{"formula": "Ba2PdAu3Ge4", "sg": "P-4m2", "xc": "r2SCAN meta-GGA", "cell volume per atom [A^3/atom]": 22.4}
{"formula": "Na3ZrF8", "sg": "Cmcm", "xc": "r2SCAN meta-GGA", "cell volume per atom [A^3/atom]": 15.4}
{"formula": "plumboselite (Pb3O2(SeO3))", "sg": "Cmc2_1", "measured": "volume 17.99 Å³/atom (296 K, diffraction)", "xc": "r2SCAN+rVV10", "cell volume per atom [A^3/atom]": 17.8}
{"formula": "Sc5Mg4Al", "sg": "P4/mmm", "xc": "r2SCAN meta-GGA", "cell volume per atom [A^3/atom]": 22.4}
{"formula": "NaCu2CmF8", "sg": "I422", "xc": "r2SCAN+U", "cell volume per atom [A^3/atom]": 12.9}
{"formula": "Y3P2Se", "sg": "I4/mmm", "xc": "r2SCAN meta-GGA", "cell volume per atom [A^3/atom]": 23.2}
{"formula": "Mg5Pd6As", "sg": "Cmmm", "xc": "r2SCAN meta-GGA", "cell volume per atom [A^3/atom]": 15.6}
{"formula": "NbSn", "sg": "P2_13", "xc": "r2SCAN meta-GGA", "cell volume per atom [A^3/atom]": 20.2}
{"formula": "Y2Au12Si7", "sg": "P-3", "xc": "r2SCAN meta-GGA", "cell volume per atom [A^3/atom]": 18.1}
{"formula": "MoRh2B4", "sg": "Immm", "xc": "r2SCAN meta-GGA", "cell volume per atom [A^3/atom]": 9.3}
{"formula": "MgAg6In2", "sg": "P42/mnm", "xc": "r2SCAN meta-GGA", "cell volume per atom [A^3/atom]": 18.4}
{"formula": "Ca2TmBiO6", "sg": "R3", "xc": "r2SCAN meta-GGA", "cell volume per atom [A^3/atom]": 14.0}
{"formula": "Rb2NpSi3O9", "sg": "P6_3/m", "xc": "r2SCAN meta-GGA", "cell volume per atom [A^3/atom]": 15.8}
{"formula": "ScTaGe", "sg": "P4/nmm", "xc": "r2SCAN meta-GGA", "cell volume per atom [A^3/atom]": 18.9}
{"formula": "Y2MgAg4Al3", "sg": "P-4m2", "xc": "r2SCAN meta-GGA", "cell volume per atom [A^3/atom]": 20.4}
{"formula": "YMg2Zn", "sg": "Cmcm", "xc": "r2SCAN meta-GGA", "cell volume per atom [A^3/atom]": 22.7}
{"formula": "La6Sb2TeS3", "sg": "C2/m", "xc": "r2SCAN+rVV10", "cell volume per atom [A^3/atom]": 29.6}
{"formula": "Rb4Ce3ScSe8", "sg": "R-3m", "xc": "r2SCAN+rVV10", "cell volume per atom [A^3/atom]": 31.5}
{"formula": "YSc2Pt3", "sg": "P4/mmm", "xc": "r2SCAN meta-GGA", "cell volume per atom [A^3/atom]": 18.8}
{"formula": "PrNiGe3", "sg": "Cmmm", "xc": "r2SCAN meta-GGA", "cell volume per atom [A^3/atom]": 18.9}
{"formula": "Co3PdAl4", "sg": "P4/mmm", "xc": "r2SCAN meta-GGA", "cell volume per atom [A^3/atom]": 12.2}
{"formula": "C12H12Br2CdN2O2", "sg": "P-1", "measured": "volume 10.56 Å³/atom (296 K, diffraction)", "xc": "r2SCAN+rVV10", "cell volume per atom [A^3/atom]": 10.1}
{"formula": "LaAu6Zn6", "sg": "Immm", "xc": "r2SCAN meta-GGA", "cell volume per atom [A^3/atom]": 17.2}
{"formula": "Fr2KU2Si4O14", "sg": "Cmmm", "xc": "r2SCAN+U", "cell volume per atom [A^3/atom]": 16.7}
{"formula": "Cs2NaNpCl6", "sg": "I4/m", "xc": "r2SCAN+rVV10", "cell volume per atom [A^3/atom]": 31.6}
{"formula": "AgAsBr4", "sg": "C2/c", "xc": "r2SCAN+rVV10", "cell volume per atom [A^3/atom]": 28.0}
{"formula": "FrS2AtO8", "sg": "C2/m", "xc": "r2SCAN meta-GGA", "cell volume per atom [A^3/atom]": 19.7}
{"formula": "In2Sn5", "sg": "Immm", "xc": "r2SCAN meta-GGA", "cell volume per atom [A^3/atom]": 27.6}
{"formula": "NdAl3(BO3)4", "sg": "C2/c", "xc": "r2SCAN meta-GGA", "cell volume per atom [A^3/atom]": 9.2}
{"formula": "Rb3In2I5", "sg": "C2/m", "xc": "r2SCAN+rVV10", "cell volume per atom [A^3/atom]": 45.5}
{"formula": "ReIr3", "sg": "P6_3/mmc", "xc": "r2SCAN meta-GGA", "cell volume per atom [A^3/atom]": 14.2}
{"formula": "ScSnTe3", "sg": "P2_1/m", "xc": "r2SCAN+rVV10", "cell volume per atom [A^3/atom]": 31.5}